## beta-NaS (P63/mmc)
HSE06 hybrid DFT results
calculated band gap: 2.41 eV

## GeSi11 (C2)
HSE06@PBE results
calculated band gap: 1.13 eV

## yttrium orthoaluminate (YAlO$_{3}$) (#167), under uniaxial strain of +1.5% in the [0001] direction
HSE06@PBE results
calculated band gap: 7.06 eV

## hcp rhenium
SCAN results
calculated band gap: 0.00 eV
expt.: band gap 0 eV (a metal, no gap)

## Ge$_{2}$STe (#8), ε$_{biax}$ = +1% in the (001) plane
PBEsol+SOC results
remark: doubtful: the gap is so narrow that the bands may be crossed or inverted
calculated band gap: 0.07 eV

## ZnMnS$_{2}$ (#8)
DFT (PBEsol) results
calculated band gap: 1.17 eV

## GeSi$_{7}$ (#215), under uniaxial strain of +2% in the [111] direction
HSE06@PBE results
calculated band gap: 0.89 eV

## hydrogen (H) (#65), +2.25% shear deformation between [010] and [100]
rSCAN results
calculated band gap: 8.72 eV
expt.: unstrained H2 (solid, P63/mmc): band gap 15.0 eV (solid molecular hydrogen)

## diindium tritelluride (In$_{2}$Te$_{3}$), sheet
DFT (PBE) results
calculated band gap: 0.70 eV

## MoSSe (#187), ε$_{biax}$ = -0.75% in the (0001) plane
HSE06 hybrid DFT results
calculated band gap: 1.29 eV
expt.: MoSSe (P3m1): optical gap 1.78 eV (film, 1 layer, 0 K, photoluminescence of the neutral exciton)

## silicon dioxide (SiO$_{2}$) (#64)
DFT (PBEsol) results
calculated band gap: 5.48 eV
expt.: SiO2 (quartz, P3121): band gap 9.0 eV (approximate)

## Li2SO4 (Cmcm)
HSE06@PBE results
calculated band gap: 8.23 eV

## SnLi$_{2}$N$_{2}$ (#164), under uniaxial strain of +1% in the [0001] direction
HSE06@PBE results
calculated band gap: 3.06 eV

## As2GaAlN4 (P3m1)
HSEsol results
remark: doubtful: the step to a band edge, which was taken from another method's bands, may not hold here
calculated band gap: 0.55 eV

## tantala (Ta$_{2}$O$_{5}$) (#65), under 7.5 GPa
GW (G₀W₀@PBEsol) results
calculated band gap: 3.62 eV
expt.: Ta2O5 (phase not stated) at ambient pressure: band gap 3.9 eV

## NbTaCrC$_{3}$ (#38), spin-polarized, FM
DFT (PBE) results
calculated band gap: 0.00 eV